Relaxed structures from a DFT study of Bi on S's site in Sb2S3 (Pnma)

They can include metastable forms and reference structures, such as a clean host or a free molecule. Learned potentials proposed many of the starting structures, and made any amorphous part.

A periodic cell (BiS35Sb24, charge +2, atomic moments summing to 0.7 μB), relaxed in r2SCAN+rVV10 with forces of up to 0.14 eV/Å left:
60
Lattice="0 0 -11.2231 0 -11.4668 0 -11.522 0 0" pbc="T T T"
Sb -7.727 -10.282 -11.217
Sb -5.776 -6.973 -10.574
Sb -9.585 -6.925 -10.192
Sb -1.972 -6.916 -10.183
S -9.591 -1.416 -10.175
S -5.774 -1.428 -10.214
S -1.95 -1.419 -10.17
S -5.775 -9.201 -9.512
S -9.629 -9.213 -9.392
S -1.921 -9.2 -9.389
Sb -7.688 -2.59 -9.03
Sb -3.843 -2.59 -9.022
Sb -0.008 -2.512 -8.898
S -7.684 -6.245 -8.667
S -3.857 -6.241 -8.641
S -0.013 -6.238 -8.54
S -7.641 -0.619 -7.365
S -3.864 -0.606 -7.372
S -11.511 -0.544 -7.355
Sb -0.001 -8.383 -7.141
Sb -7.665 -8.324 -7.127
Sb -3.853 -8.347 -7.132
S -9.591 -3.505 -6.615
S -1.902 -3.494 -6.625
S -5.742 -3.537 -6.528
S -9.591 -7.259 -5.862
S -5.755 -7.133 -5.933
S -1.92 -7.298 -5.836
Sb -5.745 -1.166 -5.653
Sb -9.577 -1.233 -5.624
Sb -1.918 -1.224 -5.634
Sb -11.496 -4.532 -4.979
Sb -7.582 -4.57 -4.883
Sb -3.913 -4.562 -4.906
S -0.013 -10.153 -4.627
S -7.632 -10.058 -4.6
S -3.949 -10.045 -4.606
S -11.515 -2.325 -3.888
S -7.691 -2.338 -3.839
S -3.791 -2.343 -3.839
Sb -9.637 -9.046 -3.407
Sb -1.906 -9.047 -3.388
Sb -5.777 -8.919 -3.269
S -5.739 -5.217 -3.1
S -9.589 -5.208 -3.046
S -1.88 -5.244 -3.015
S -9.633 -10.97 -1.791
S -1.932 -11.002 -1.801
S -5.783 -10.936 -1.748
Bi -11.504 -6.829 -1.728
Sb -5.728 -3.168 -1.595
Sb -9.55 -3.12 -1.578
Sb -1.906 -3.141 -1.564
S -7.737 -7.994 -0.958
S -3.816 -8.015 -0.983
S -7.647 -4.265 -0.312
S -3.809 -4.27 -0.291
Sb -0.051 -10.109 -0.235
S -11.479 -4.209 -0.246
Sb -3.88 -10.293 -0.009

A periodic cell (BiS35Sb24, charge +5), relaxed in r2SCAN+rVV10:
60
Lattice="0 0 -11.2231 0 -11.4668 0 -11.522 0 0" pbc="T T T"
Sb -7.596 -10.321 -11.208
Sb -3.741 -10.291 -11.201
Sb -11.37 -10.806 -11.026
Sb -5.734 -7.004 -10.655
S -5.814 -1.42 -10.261
Sb -9.594 -6.943 -10.19
S -9.696 -1.527 -10.18
S -1.963 -1.499 -10.169
Sb -1.883 -6.928 -10.122
S -9.683 -9.285 -9.491
S -5.728 -9.155 -9.452
S -1.813 -9.251 -9.424
Sb -7.686 -2.622 -9.09
Sb -3.922 -2.637 -9.111
Sb -0.075 -2.602 -8.752
S -7.792 -6.294 -8.671
S -3.718 -6.261 -8.646
S -11.488 -6.268 -8.497
S -7.675 -0.622 -7.419
S -3.918 -0.624 -7.415
S -0.039 -0.549 -7.369
Sb -3.813 -8.376 -7.172
Sb -11.501 -8.433 -7.06
Sb -7.644 -8.372 -7.141
S -9.629 -3.47 -6.654
S -1.954 -3.465 -6.65
S -5.786 -3.542 -6.549
S -5.743 -7.187 -6.009
S -9.571 -7.29 -5.806
S -1.887 -7.306 -5.824
Sb -5.801 -1.126 -5.779
Sb -9.632 -1.192 -5.624
Sb -1.99 -1.18 -5.627
Sb -0.028 -4.466 -5.126
Sb -7.586 -4.586 -4.935
Sb -3.991 -4.582 -4.928
S -11.518 -10.156 -4.617
S -7.699 -10.053 -4.457
S -3.799 -10.031 -4.475
S -0.028 -2.298 -3.943
S -7.76 -2.378 -3.841
S -3.808 -2.375 -3.835
Sb -9.636 -8.916 -3.485
Sb -1.861 -8.932 -3.447
Sb -5.736 -8.899 -3.128
S -9.636 -5.192 -3.062
S -5.779 -5.229 -3.13
S -1.93 -5.18 -3.051
S -5.714 -10.957 -1.732
S -9.657 -10.857 -1.654
Bi -0.037 -6.344 -1.704
Sb -9.519 -3.054 -1.68
S -1.742 -10.805 -1.634
Sb -5.776 -3.147 -1.627
Sb -2.016 -3.037 -1.65
S -7.642 -8.022 -0.964
S -3.817 -8.007 -0.981
S -11.507 -4.185 -0.286
S -7.691 -4.231 -0.346
S -3.842 -4.227 -0.339

A periodic cell (BiS35Sb24, charge +4, atomic moments summing to 0.5 μB), relaxed in r2SCAN+rVV10 with forces of up to 0.23 eV/Å left:
60
Lattice="0 0 -11.2231 0 -11.4668 0 -11.522 0 0" pbc="T T T"
Sb -7.644 -10.311 -11.19
Sb -3.815 -10.316 -11.219
Sb -5.743 -7.01 -10.649
S -5.809 -1.409 -10.251
S -9.652 -1.459 -10.186
S -1.959 -1.451 -10.18
Sb -9.586 -6.999 -10.142
Sb -1.89 -6.981 -10.113
S -5.744 -9.188 -9.499
S -9.594 -9.284 -9.354
S -1.91 -9.264 -9.335
Sb -7.698 -2.627 -9.097
Sb -3.896 -2.614 -9.094
Sb -0.042 -2.525 -8.818
S -7.744 -6.262 -8.682
S -3.744 -6.263 -8.663
S -11.503 -6.272 -8.485
S -7.663 -0.629 -7.399
S -3.907 -0.618 -7.402
S -0.023 -0.532 -7.348
Sb -11.486 -8.441 -7.073
Sb -3.824 -8.353 -7.14
Sb -7.643 -8.332 -7.129
S -9.616 -3.48 -6.645
S -1.947 -3.471 -6.646
S -5.765 -3.552 -6.527
S -5.739 -7.113 -5.967
S -9.57 -7.284 -5.821
S -1.891 -7.32 -5.817
Sb -5.791 -1.144 -5.754
Sb -9.615 -1.207 -5.619
Sb -1.967 -1.195 -5.621
Sb -0.014 -4.472 -5.123
Sb -7.574 -4.59 -4.923
Sb -3.965 -4.579 -4.918
S -11.52 -10.168 -4.62
S -7.674 -10.031 -4.507
S -3.846 -10.007 -4.52
S -0.021 -2.305 -3.939
S -7.744 -2.376 -3.831
S -3.793 -2.373 -3.81
Sb -9.624 -9 -3.404
Sb -1.881 -8.996 -3.406
Sb -5.75 -8.889 -3.156
S -9.638 -5.185 -3.054
S -5.768 -5.219 -3.113
S -1.899 -5.206 -3.028
S -9.596 -10.967 -1.764
S -1.89 -10.975 -1.773
S -5.745 -10.947 -1.738
Bi -0.001 -6.41 -1.672
Sb -5.765 -3.133 -1.63
Sb -2.007 -3.05 -1.637
Sb -9.514 -3.039 -1.65
S -7.684 -8.02 -0.963
S -3.806 -8.03 -0.989
S -11.486 -4.214 -0.268
S -7.683 -4.227 -0.343
S -3.84 -4.226 -0.331
Sb -11.492 -10.453 -0.097

A periodic cell (BiS35Sb24, charge -1), relaxed in r2SCAN+rVV10 with forces of up to 0.20 eV/Å left:
60
Lattice="0 0 -11.2231 0 -11.4668 0 -11.522 0 0" pbc="T T T"
Sb -5.757 -6.986 -10.488
Sb -1.931 -6.835 -10.461
Sb -9.581 -6.823 -10.445
S -5.788 -1.466 -10.163
S -9.592 -1.411 -10.185
S -1.968 -1.415 -10.178
S -5.754 -9.222 -9.484
S -9.581 -9.127 -9.506
S -1.946 -9.139 -9.526
Sb -7.711 -2.558 -8.912
Sb -3.856 -2.558 -8.911
Sb -0.013 -2.439 -8.896
S -7.628 -6.271 -8.725
S -3.882 -6.271 -8.725
Bi -0.017 -5.801 -8.506
S -7.693 -0.538 -7.389
S -3.853 -0.536 -7.39
S -0.013 -0.451 -7.357
Sb -7.641 -8.301 -7.182
Sb -3.83 -8.292 -7.179
Sb -11.49 -8.349 -7.139
S -9.617 -3.407 -6.617
S -5.762 -3.441 -6.621
S -1.904 -3.411 -6.619
S -9.532 -7.25 -5.861
S -5.732 -7.196 -5.919
S -1.928 -7.257 -5.846
Sb -5.777 -1.165 -5.631
Sb -9.601 -1.131 -5.616
Sb -1.951 -1.133 -5.619
Sb -7.674 -4.558 -4.87
Sb -3.836 -4.559 -4.865
Sb -11.519 -4.532 -4.841
S -7.736 -10.115 -4.576
S -3.834 -10.106 -4.567
S -0.017 -10.065 -4.503
S -7.677 -2.285 -3.895
S -3.852 -2.287 -3.892
S -0.003 -2.264 -3.866
Sb -9.594 -8.976 -3.285
Sb -1.959 -8.963 -3.288
Sb -5.777 -9.038 -3.206
S -9.59 -5.187 -3.114
S -5.752 -5.205 -3.121
S -1.92 -5.175 -3.106
S -5.776 -11.117 -1.798
S -9.626 -11.002 -1.754
S -1.901 -11.004 -1.754
Sb -9.565 -3.154 -1.605
Sb -5.745 -3.179 -1.582
Sb -1.913 -3.136 -1.6
S -3.935 -8.162 -1.162
S -7.601 -8.139 -1.13
S 0.001 -8.009 -1.042
S -11.501 -4.219 -0.353
S -7.662 -4.296 -0.341
S -3.818 -4.266 -0.332
Sb -7.7 -10.339 -0.053
Sb -3.824 -10.348 -0.055
Sb -0.009 -10.23 -0.006

A periodic cell (BiS35Sb24, charge +1), relaxed in r2SCAN+rVV10 with forces of up to 0.11 eV/Å left:
60
Lattice="0 0 -11.2231 0 -11.4668 0 -11.522 0 0" pbc="T T T"
Sb -5.727 -6.903 -10.487
Sb -9.555 -6.841 -10.547
Sb -2.019 -7.1 -10.449
S -9.593 -1.367 -10.171
S -5.753 -1.428 -10.16
S -1.954 -1.417 -10.17
S -5.793 -9.173 -9.49
S -9.548 -9.129 -9.55
S -1.924 -9.313 -9.423
Sb -7.69 -2.472 -8.869
Sb -3.848 -2.543 -8.878
Sb -11.513 -2.385 -8.87
S -7.612 -6.207 -8.805
S -3.844 -6.322 -8.724
Bi -11.177 -5.791 -8.281
Sb -7.681 -8.258 -7.387
S -3.851 -0.531 -7.358
S -7.676 -0.466 -7.346
S 0 -0.433 -7.32
Sb -0.192 -8.488 -7.218
Sb -3.922 -8.361 -7.127
S -5.765 -3.418 -6.597
S -1.903 -3.399 -6.6
S -9.596 -3.349 -6.585
S -9.772 -7.022 -6.279
S -5.788 -7.183 -5.964
S -1.991 -7.293 -5.869
Sb -9.606 -1.102 -5.563
Sb -5.764 -1.148 -5.602
Sb -1.965 -1.147 -5.573
Sb -3.841 -4.54 -4.863
Sb -7.666 -4.52 -4.839
Sb -0.01 -4.495 -4.786
S -3.858 -10.084 -4.613
S -7.736 -9.913 -4.576
S -0.006 -10.009 -4.513
S -3.836 -2.281 -3.868
S -7.678 -2.269 -3.831
S -11.519 -2.23 -3.823
Sb -1.956 -8.929 -3.37
Sb -5.796 -8.919 -3.334
Sb -9.624 -8.885 -3.171
S -9.595 -5.209 -3.097
S -5.747 -5.198 -3.113
S -1.911 -5.2 -3.097
S -5.683 -10.969 -1.819
S -1.923 -10.984 -1.781
S -9.602 -10.947 -1.793
Sb -9.578 -3.21 -1.557
Sb -5.721 -3.199 -1.553
Sb -1.898 -3.203 -1.535
S -7.574 -8.103 -1.162
S -0.021 -8.051 -1.017
S -3.739 -8.01 -0.919
S -11.499 -4.301 -0.277
S -7.64 -4.286 -0.304
S -3.801 -4.336 -0.289
Sb -3.833 -10.4 -0.079
Sb -0.002 -10.325 -0.051
Sb -7.665 -10.292 -0.023

A periodic cell (BiS35Sb24, charge +3), relaxed in r2SCAN+rVV10 with forces of up to 0.16 eV/Å left:
60
Lattice="0 0 -11.2231 0 -11.4668 0 -11.522 0 0" pbc="T T T"
Sb -9.618 -7.066 -10.557
Sb -1.994 -7.062 -10.596
Sb -5.803 -6.815 -10.465
S -9.606 -1.395 -10.184
S -5.769 -1.401 -10.168
S -1.944 -1.398 -10.194
S -9.595 -9.308 -9.533
S -1.916 -9.268 -9.488
S -5.753 -9.124 -9.475
Sb -7.678 -2.478 -8.857
Sb -3.854 -2.482 -8.862
Sb -0.012 -2.436 -8.926
S -7.714 -6.26 -8.776
S -3.858 -6.242 -8.81
Bi -11.393 -5.854 -7.894
Sb -3.874 -8.346 -7.458
Sb -7.631 -8.348 -7.371
S -7.677 -0.477 -7.328
S -3.855 -0.481 -7.338
S -0.013 -0.511 -7.316
Sb -11.492 -8.94 -7.036
S -9.585 -3.4 -6.605
S -5.755 -3.417 -6.59
S -1.925 -3.411 -6.594
S -1.667 -7.168 -6.335
S -9.753 -7.2 -6.191
S -5.75 -7.247 -6.059
Sb -5.773 -1.151 -5.585
Sb -1.97 -1.181 -5.551
Sb -9.574 -1.175 -5.539
Sb -3.845 -4.546 -4.854
Sb -7.668 -4.547 -4.85
Sb -11.521 -4.496 -4.694
S -0.027 -10.014 -4.558
S -7.743 -9.879 -4.624
S -3.823 -9.897 -4.639
S -7.69 -2.291 -3.849
S -3.837 -2.302 -3.836
S -11.519 -2.222 -3.783
Sb -5.774 -8.762 -3.524
Sb -9.599 -8.867 -3.203
Sb -1.97 -8.902 -3.216
S -9.592 -5.232 -3.066
S -5.758 -5.193 -3.114
S -1.906 -5.238 -3.072
S -5.745 -10.819 -1.879
S -9.602 -10.958 -1.837
S -1.946 -10.966 -1.823
Sb -9.581 -3.24 -1.498
Sb -5.744 -3.209 -1.526
Sb -1.903 -3.239 -1.507
S -0.022 -8.105 -1.03
S -7.766 -8.014 -1.019
S -3.78 -7.997 -0.981
S -7.644 -4.326 -0.254
S -3.826 -4.333 -0.271
S -11.496 -4.341 -0.235
Sb -7.68 -10.357 -0.117
Sb -3.881 -10.37 -0.099
Sb 0 -10.394 -0.015

A periodic cell (BiS35Sb24, atomic moments summing to 0.7 μB), relaxed in r2SCAN+rVV10 with forces of up to 0.18 eV/Å left:
60
Lattice="0 0 -11.2231 0 -11.4668 0 -11.522 0 0" pbc="T T T"
Sb -5.744 -6.947 -10.482
Sb -9.57 -6.819 -10.477
Sb -1.96 -6.956 -10.411
S -9.582 -1.382 -10.183
S -5.765 -1.444 -10.166
S -1.955 -1.407 -10.178
S -5.776 -9.201 -9.499
S -1.921 -9.21 -9.455
S -9.566 -9.124 -9.532
Sb -7.693 -2.515 -8.899
Sb -3.843 -2.542 -8.896
Sb 0 -2.409 -8.895
S -3.861 -6.296 -8.724
S -7.632 -6.235 -8.742
Bi -11.444 -5.809 -8.443
S -7.681 -0.502 -7.371
S -3.849 -0.524 -7.377
S -11.519 -0.441 -7.344
Sb -7.676 -8.262 -7.227
Sb -0.06 -8.425 -7.138
Sb -3.877 -8.333 -7.134
S -9.607 -3.387 -6.608
S -5.757 -3.424 -6.609
S -1.897 -3.398 -6.618
S -9.626 -7.166 -5.995
S -1.954 -7.267 -5.86
S -5.752 -7.169 -5.929
Sb -5.768 -1.152 -5.615
Sb -9.602 -1.124 -5.604
Sb -1.955 -1.133 -5.605
Sb -7.665 -4.539 -4.856
Sb -3.834 -4.542 -4.864
Sb -11.518 -4.514 -4.816
S -3.838 -10.071 -4.59
S -7.718 -10.01 -4.563
S -0.013 -10.031 -4.509
S -7.67 -2.276 -3.868
S -3.838 -2.274 -3.885
S -11.519 -2.247 -3.85
Sb -1.956 -8.932 -3.308
Sb -5.78 -8.974 -3.242
Sb -9.602 -8.911 -3.249
S -9.586 -5.185 -3.104
S -5.741 -5.195 -3.117
S -1.911 -5.179 -3.101
S -5.72 -11.04 -1.804
S -1.917 -10.978 -1.769
S -9.62 -10.948 -1.782
Sb -9.564 -3.166 -1.584
Sb -5.724 -3.188 -1.562
Sb -1.904 -3.159 -1.57
S -7.592 -8.108 -1.155
S -3.851 -8.07 -1.043
S -0.02 -8.005 -1.023
S -7.645 -4.287 -0.327
S -3.797 -4.303 -0.308
S -11.494 -4.246 -0.325
Sb -3.852 -10.352 -0.067
Sb -7.707 -10.295 -0.029
Sb -0.014 -10.256 -0.029

A periodic cell (BiS35Sb24, charge +2, atomic moments summing to 0.7 μB), relaxed in r2SCAN+rVV10 with forces of up to 0.11 eV/Å left:
60
Lattice="0 0 -11.2231 0 -11.4668 0 -11.522 0 0" pbc="T T T"
Sb -9.47 -7.018 -10.708
Sb -2.01 -7.069 -10.468
Sb -5.687 -6.853 -10.435
S -9.601 -1.378 -10.168
S -5.772 -1.423 -10.16
S -1.96 -1.4 -10.176
S -9.578 -9.192 -9.546
S -5.808 -9.142 -9.466
S -1.921 -9.295 -9.445
Sb -7.693 -2.477 -8.851
Sb -3.859 -2.52 -8.87
Sb -0.012 -2.372 -8.872
S -7.656 -6.226 -8.825
S -3.821 -6.296 -8.708
Bi -11.006 -5.758 -8.267
Sb -7.655 -8.283 -7.399
Sb -0.157 -8.475 -7.25
S -7.679 -0.468 -7.335
S -3.855 -0.517 -7.347
S -0.003 -0.434 -7.314
Sb -3.885 -8.359 -7.152
S -5.765 -3.422 -6.593
S -1.91 -3.414 -6.599
S -9.593 -3.344 -6.575
S -9.756 -7.044 -6.239
S -5.781 -7.196 -5.98
S -1.953 -7.263 -5.921
Sb -5.766 -1.156 -5.594
Sb -1.953 -1.168 -5.577
Sb -9.597 -1.106 -5.548
Sb -3.845 -4.54 -4.854
Sb -7.673 -4.519 -4.834
Sb -0.014 -4.506 -4.743
S -3.882 -10.043 -4.608
S -7.743 -9.905 -4.606
S -0.035 -10.015 -4.518
S -7.684 -2.271 -3.824
S -3.838 -2.288 -3.848
S -0.002 -2.235 -3.809
Sb -5.792 -8.858 -3.442
Sb -1.957 -8.892 -3.368
Sb -9.651 -8.911 -3.205
S -9.598 -5.226 -3.083
S -5.755 -5.205 -3.109
S -1.915 -5.217 -3.082
S -9.588 -10.959 -1.795
S -1.96 -10.953 -1.791
S -5.736 -10.872 -1.82
Sb -9.592 -3.228 -1.529
Sb -5.739 -3.217 -1.548
Sb -1.897 -3.22 -1.518
S -7.645 -8.049 -1.076
S -0.005 -8.072 -1.042
S -3.746 -7.97 -0.904
S -11.5 -4.333 -0.254
S -7.66 -4.316 -0.281
S -3.811 -4.334 -0.276
Sb -3.836 -10.369 -0.081
Sb -0.015 -10.359 -0.055
Sb -7.656 -10.336 -0.021

A periodic cell (BiS35Sb24, charge +5), relaxed in r2SCAN+rVV10 with forces of up to 0.14 eV/Å left:
60
Lattice="0 0 -11.2231 0 -11.4668 0 -11.522 0 0" pbc="T T T"
Sb -0.005 -10.274 -11.222
Sb -9.502 -6.999 -10.757
Sb -2.032 -6.989 -10.73
Sb -5.768 -6.76 -10.387
S -9.562 -1.389 -10.23
S -1.988 -1.396 -10.24
S -5.773 -1.349 -10.242
S -9.664 -9.135 -9.569
S -1.863 -9.14 -9.558
S -5.761 -9.076 -9.465
Sb -0.01 -2.465 -9.071
Sb -7.633 -2.533 -8.98
Sb -3.898 -2.535 -8.979
S -7.74 -6.222 -8.794
S -3.79 -6.221 -8.798
Sb -7.662 -8.341 -7.432
Sb -3.838 -8.348 -7.444
S -7.66 -0.574 -7.359
S -3.87 -0.569 -7.372
S -0.005 -0.564 -7.412
Bi -11.5 -5.261 -7.089
Sb -11.496 -8.935 -6.783
S -9.459 -3.483 -6.752
S -2.047 -3.488 -6.768
S -5.755 -3.56 -6.535
S -9.733 -7.26 -6.097
S -5.745 -7.267 -6.093
S -1.747 -7.269 -6.143
Sb -9.571 -1.239 -5.674
Sb -1.964 -1.241 -5.701
Sb -5.772 -1.224 -5.571
Sb -7.603 -4.615 -4.869
Sb -3.908 -4.602 -4.881
S -7.711 -10.01 -4.678
S -3.845 -10.023 -4.675
S -0.029 -10.124 -4.511
Sb -11.508 -4.661 -4.168
S -3.801 -2.354 -3.889
S -7.72 -2.349 -3.9
S 0 -2.317 -3.796
Sb -5.771 -8.823 -3.64
Sb -2.015 -8.943 -3.251
Sb -9.534 -8.937 -3.244
S -5.754 -5.21 -3.11
S -9.562 -5.287 -2.882
S -1.92 -5.297 -2.88
S -9.551 -10.969 -1.811
S -1.974 -10.963 -1.813
S -5.765 -10.786 -1.842
Sb -5.75 -3.14 -1.601
Sb -9.556 -3.077 -1.421
Sb -1.935 -3.089 -1.435
S -0.002 -8.082 -1.164
S -7.727 -7.953 -1.064
S -3.806 -7.946 -1.037
S -7.629 -4.275 -0.299
S -3.851 -4.287 -0.314
S -11.489 -4.189 -0.211
Sb -7.668 -10.313 -0.119
Sb -3.87 -10.314 -0.112

A periodic cell (BiS35Sb24, charge +4, atomic moments summing to 0.6 μB), relaxed in r2SCAN+rVV10:
60
Lattice="0 0 -11.2231 0 -11.4668 0 -11.522 0 0" pbc="T T T"
Sb -9.552 -6.979 -10.66
Sb -2.015 -6.972 -10.679
Sb -5.78 -6.773 -10.441
S -9.561 -1.37 -10.213
S -5.773 -1.36 -10.215
S -1.992 -1.365 -10.224
S -9.649 -9.163 -9.545
S -5.764 -9.095 -9.513
S -1.88 -9.15 -9.545
Sb -0.012 -2.46 -9.108
Sb -7.649 -2.532 -8.946
Sb -3.876 -2.527 -8.946
S -7.709 -6.236 -8.79
S -3.827 -6.235 -8.807
Sb -7.646 -8.345 -7.413
Sb -3.84 -8.348 -7.433
Bi -11.461 -5.412 -7.429
S 0 -0.586 -7.39
S -7.661 -0.564 -7.342
S -3.87 -0.559 -7.348
Sb -11.506 -8.965 -6.835
S -9.478 -3.53 -6.719
S -2.009 -3.524 -6.72
S -5.748 -3.552 -6.527
S -9.748 -7.244 -6.182
S -1.724 -7.236 -6.241
S -5.741 -7.255 -6.084
Sb -9.591 -1.278 -5.658
Sb -1.944 -1.275 -5.676
Sb -5.774 -1.228 -5.582
Sb -7.608 -4.633 -4.83
Sb -3.878 -4.615 -4.848
S -7.725 -9.96 -4.658
S -3.845 -9.975 -4.653
S -0.028 -10.09 -4.53
Sb -11.51 -4.672 -4.311
S -7.721 -2.36 -3.886
S -3.797 -2.359 -3.874
S -11.516 -2.313 -3.77
Sb -5.78 -8.802 -3.58
Sb -9.549 -8.902 -3.223
Sb -2.014 -8.912 -3.233
S -5.744 -5.21 -3.079
S -9.557 -5.272 -2.883
S -1.927 -5.281 -2.88
S -9.582 -10.941 -1.817
S -1.953 -10.94 -1.818
S -5.768 -10.776 -1.835
Sb -5.744 -3.148 -1.552
Sb -9.553 -3.11 -1.486
Sb -1.937 -3.117 -1.505
S -0.007 -8.057 -1.116
S -7.764 -7.947 -1.047
S -3.786 -7.946 -1.042
S -7.629 -4.269 -0.272
S -3.844 -4.274 -0.281
S -11.493 -4.173 -0.224
Sb -7.68 -10.29 -0.095
Sb -3.866 -10.298 -0.092
Sb -0.009 -10.28 -0.008

A periodic cell (BiS35Sb24, charge +3), relaxed in r2SCAN+rVV10 with forces of up to 0.13 eV/Å left:
60
Lattice="0 0 -11.2231 0 -11.4668 0 -11.522 0 0" pbc="T T T"
Sb -0.023 -10.168 -11.082
Sb -9.574 -6.79 -10.39
Sb -1.978 -6.806 -10.416
Sb -5.761 -6.721 -10.335
S -9.626 -1.394 -10.249
S -5.799 -1.357 -10.198
S -1.959 -1.398 -10.249
S -5.801 -9.226 -9.638
S -9.614 -9.135 -9.513
S -1.933 -9.132 -9.488
Sb -7.717 -2.528 -9.009
Sb -3.854 -2.528 -9.011
Sb -0.026 -2.515 -9.034
S -3.892 -6.311 -8.652
S -0.012 -6.22 -8.676
S -7.66 -6.315 -8.645
S -7.719 -0.542 -7.368
S -3.836 -0.539 -7.381
S -0.02 -0.539 -7.418
Sb -11.519 -8.291 -7.315
Sb -3.842 -8.411 -6.957
Sb -7.682 -8.398 -6.946
S -9.627 -3.556 -6.662
S -1.901 -3.561 -6.671
S -5.766 -3.446 -6.613
S -1.889 -7.258 -5.927
S -9.633 -7.232 -5.931
S -5.752 -7.139 -5.89
Sb -1.985 -1.293 -5.773
Sb -9.566 -1.295 -5.745
Sb -5.778 -1.2 -5.586
Sb -11.517 -4.711 -4.899
Sb -7.649 -4.586 -4.909
Sb -3.866 -4.585 -4.911
S -3.833 -9.856 -4.527
S -7.729 -9.828 -4.501
S 0.001 -2.489 -3.862
S -7.712 -2.312 -3.916
S -3.833 -2.314 -3.919
Bi -0.043 -10.948 -3.805
Sb -5.765 -8.763 -3.314
Sb -2.003 -8.601 -3.087
S -9.564 -5.282 -3.121
S -1.952 -5.282 -3.127
S -5.763 -5.188 -3.124
Sb -9.524 -8.577 -3.006
S -9.689 -10.877 -1.921
S -1.887 -10.871 -1.915
S -5.779 -10.857 -1.799
Sb -9.613 -3.24 -1.631
Sb -5.758 -3.183 -1.607
Sb -1.906 -3.243 -1.644
S -7.719 -7.932 -1.069
S -0.021 -7.951 -0.983
S -3.846 -7.934 -1.012
S -11.518 -4.299 -0.319
S -7.648 -4.271 -0.3
S -3.858 -4.272 -0.304
Sb -7.59 -10.201 -0.035
Sb -3.981 -10.187 -0.008

A periodic cell (BiS35Sb24, charge +3), relaxed in r2SCAN+rVV10 with forces of up to 0.19 eV/Å left:
60
Lattice="0 0 -11.2231 0 -11.4668 0 -11.522 0 0" pbc="T T T"
Sb -4.052 -10.361 -11.22
Sb -9.529 -6.87 -10.655
Sb -5.816 -6.836 -10.261
Sb -1.919 -6.841 -10.349
S -5.802 -1.45 -10.208
S -1.932 -1.415 -10.204
S -9.701 -1.367 -10.143
S -9.544 -9.113 -9.6
S -5.737 -9.201 -9.461
S -1.887 -9.148 -9.426
Sb -0.04 -2.85 -9.444
Sb -3.86 -2.605 -9.02
Sb -7.754 -2.545 -8.942
S -0.013 -6.118 -8.76
S -7.682 -6.226 -8.684
S -3.769 -6.318 -8.5
Sb -11.28 -8.326 -7.684
S -3.872 -0.577 -7.423
S -7.696 -0.547 -7.386
Sb -3.814 -8.506 -7.235
Sb -7.641 -8.316 -7.167
S -11.476 -11.448 -7.02
S -1.899 -3.529 -6.737
S -5.775 -3.495 -6.647
S -9.643 -3.409 -6.627
S -9.527 -7.172 -6.021
S -1.555 -7.857 -5.878
S -5.73 -7.257 -5.921
Sb -2.043 -1.365 -5.672
Sb -5.755 -1.203 -5.725
Sb -9.506 -1.199 -5.561
Sb -11.506 -4.597 -4.95
Sb -3.887 -4.663 -4.929
Sb -7.685 -4.599 -4.921
Bi -0.516 -10.114 -4.843
S -7.747 -10.064 -4.678
S -3.965 -9.895 -4.4
S -3.847 -2.398 -3.925
S -0.036 -2.374 -3.858
S -7.66 -2.356 -3.846
Sb -9.596 -8.781 -3.567
Sb -5.951 -8.796 -3.466
S -5.744 -5.237 -3.163
S -1.931 -5.291 -3.144
S -9.623 -5.216 -3.142
Sb -2.367 -8.677 -2.763
S -9.652 -10.843 -1.923
S -5.842 -10.901 -1.819
S -1.953 -10.899 -1.755
Sb -9.518 -3.135 -1.775
Sb -2.017 -3.231 -1.735
Sb -5.747 -3.226 -1.585
S -3.955 -8.045 -0.99
S -7.632 -7.924 -0.96
S -0.041 -7.949 -1.022
S -11.515 -4.252 -0.395
S -7.678 -4.285 -0.365
S -3.842 -4.338 -0.313
Sb -7.752 -10.293 -0.195
Sb -11.506 -10.249 -0.092

A periodic cell (BiS35Sb24, charge +1), relaxed in r2SCAN+rVV10 with forces of up to 0.15 eV/Å left:
60
Lattice="0 0 -11.2231 0 -11.4668 0 -11.522 0 0" pbc="T T T"
Sb -7.628 -10.163 -11.119
Sb -9.611 -6.871 -10.461
Sb -1.938 -6.862 -10.396
Sb -5.772 -6.821 -10.417
S -9.662 -1.434 -10.182
S -5.817 -1.419 -10.182
S -1.996 -1.439 -10.158
S -5.885 -9.181 -9.461
S -9.625 -9.107 -9.386
S -1.915 -9.074 -9.226
Sb -7.729 -2.544 -8.936
Sb -3.902 -2.547 -8.901
Sb -0.055 -2.536 -8.923
S -7.693 -6.194 -8.661
S -3.935 -6.255 -8.605
S -11.519 -6.196 -8.616
Sb -0.092 -8.342 -7.444
S -7.709 -0.522 -7.411
S -3.89 -0.524 -7.381
S -0.028 -0.519 -7.379
Sb -7.631 -8.241 -7.235
Sb -3.853 -8.276 -7.089
S -9.616 -3.524 -6.656
S -1.96 -3.472 -6.646
S -5.804 -3.437 -6.599
S -9.517 -7.088 -5.966
S -1.908 -7.322 -5.848
S -5.767 -7.156 -5.811
Sb -9.597 -1.254 -5.707
Sb -5.787 -1.166 -5.641
Sb -1.986 -1.229 -5.644
Sb -0.029 -4.576 -4.86
Sb -3.876 -4.563 -4.839
Sb -7.683 -4.538 -4.825
S -7.595 -10.002 -4.513
S -3.832 -10.028 -4.483
Bi -11.217 -10.334 -4.168
S -3.868 -2.274 -3.887
S -0.038 -2.304 -3.912
Sb -9.234 -8.251 -3.761
S -7.721 -2.265 -3.845
Sb -5.719 -8.843 -3.371
Sb -2.038 -8.748 -3.2
S -5.766 -5.176 -3.067
S -1.944 -5.186 -3.092
S -9.661 -5.143 -3.086
S -10.003 -10.996 -1.949
S -5.765 -10.866 -1.678
S -2.038 -10.877 -1.708
Sb -5.782 -3.152 -1.559
Sb -1.94 -3.187 -1.543
Sb -9.64 -3.12 -1.532
S -0.086 -7.96 -0.879
S -7.717 -7.933 -0.898
S -3.849 -7.987 -0.787
S -7.702 -4.259 -0.308
S -3.857 -4.284 -0.288
S -0.023 -4.276 -0.276
Sb -0.064 -10.315 -0.101
Sb -3.916 -10.33 -0.006
